Crystal  Symmetry  System  Theory  Remark  Result  measured
CrB-type CaSi  -  (001) surface, slab thickness = 5.8 Å  PBE+D3(BJ)  -  near-Fermi-level density of states (DOS, window half-width ≈ 0.2 eV) 1.084 states/eV per atom  -
Sc5N4P  I4/m  (001) surface, 9.5 Å film  DFT (PBEsol)  doubtful: it includes the strain energy of another functional's geometry  surface energy γ 0.78 J/m²  -
Zr2CoP  No. 11  (010) surface, slab thickness = 5.5 Å  DFT (PBE)  -  surface energy γ 1.95 J/m²  -
face-centered cubic Ir  -  neutral Ir self-interstitial, supercell of 27 atoms  r2SCAN meta-GGA  -  near-Fermi-level density of states (DOS, window half-width ≈ 0.4 eV) 0.896 states/eV per atom  -
GdFeO3-type BaZrS3  -  (001) surface, slab thickness = 14.1 Å  MACE-MPA-0 (machine-learned potential)  -  surface energy γ 0.45 J/m²  -
Bi2Te3-type In2Te3  -  (11-20) surface, slab thickness = 6.4 Å  DFT (PBE)  -  mean nearest-neighbour (NN) spacing 2.903 angstrom; slab thickness between the outermost nuclei 4.609 angstrom; minimum nearest-neighbour distance 2.820 angstrom  -
In2GaAl2P5  No. 8  S substitutional on P (site 3 of 5), substituted fraction x = 1/15  LAK  doubtful: it includes the strain energy of another functional's geometry  substitutional energy 0.72 eV  -
3R-MoS2  -  freestanding sheet, 3-layer stack  PET-OMat-S+D3(BJ) (machine-learned potential)  -  cleavage energy Ecl 0.48 J/m²  -
Zr2S3Se  No. 156  -  HSE06 hybrid DFT  -  computed largest eigenvalue gap in the neighborhood of the Fermi level 1.171 eV; computed ε(lowest unoccupied) − ε(highest occupied) 1.171 eV  -
rutile-type SiO2  -  (100) surface, slab thickness = 6.4 Å  HSE06@PBE  -  E_vac − E_CBM 3.60 eV  SiO2 (phase not stated): electron affinity 0.9 eV
Ti4NbN5  Immm  -  PET-OMat-S (machine-learned potential)  -  bulk modulus B 277 GPa  -
BP  -  slab model of the (110) surface, thickness ~10 Å, Sb replacing the outermost P atoms  DFT (PBE)  -  workfunction 3.81 eV  -
half-Heusler LuNiSb  No. 216  (110) surface, slab thickness = 8.7 Å  DFT (PBE)  -  workfunction 3.49 eV  -
Si5C4Ge  No. 8  -  PBE+D3(BJ)  -  near-Fermi-level density of states (DOS, window half-width ≈ 0.4 eV) 0.079 states/eV per atom  -
2H-GaAs  -  Pb substitutional on Ga, substituted fraction x = 1/24  MACE-MPA-0 (machine-learned potential)  -  substitutional energy 1.32 eV  -
Th2Ga  No. 140  neutral Ga vacancy defect, supercell of 24 atoms, under thorium-rich conditions  r2SCAN+D3(BJ)-ATM+SOC  doubtful: it includes the strain energy of another functional's geometry  E_form 0.87 eV  -
LaSbTe  No. 129  -  DFT (PBE)  -  lattice parameter a 4.421 angstrom; unit-cell parameter c 9.677 angstrom  a = 4.44 Å
InAlN2  P3m1  under +1.6% of biaxial strain in the (0001) plane (on the ordered crystal's own axes)  PBE+D4  -  computed largest eigenvalue gap in the neighborhood of the Fermi level 0.970 eV; computed ε(lowest unoccupied) − ε(highest occupied) 0.970 eV  Al0.5In0.5N (alloy, wurtzite, P63mc): optical gap 2.56 eV (film, sputtered on sapphire, degenerate n-type 10^20-10^21 cm-3, Burstein-Moss shifted)
InGaN2  No. 156  (11-20) surface, slab thickness = 10.1 Å  DFT (PBEsol)  -  mean nearest-neighbour (NN) spacing 1.959 angstrom; slab thickness between the outermost nuclei 8.755 angstrom; minimum nearest-neighbour distance 1.850 angstrom  -
Si-I  -  (110) surface, 9.6 Å layer with hydrogen surface passivation  HSE06 hybrid DFT  -  computed bandgap 1.69 eV  bulk Si (diamond, Fd-3m): band gap 1.14 eV
CoNiSi2  P21  (100) surface, 13.2 Å film  DFT-LDA  -  workfunction 5.19 eV  -
TiRhCoAl  P4mm  -  DFT (PBEsol)  -  enthalpy of formation -0.75 eV per atom  -
In3PAsSb  Imm2  (010) surface, 8.7 Å film  r2SCAN meta-GGA  -  ionization potential 4.90 eV  -
TiSiO4  No. 26  -  SCAN  doubtful: it includes the strain energy of another functional's geometry  enthalpy of formation -3.14 eV per atom  -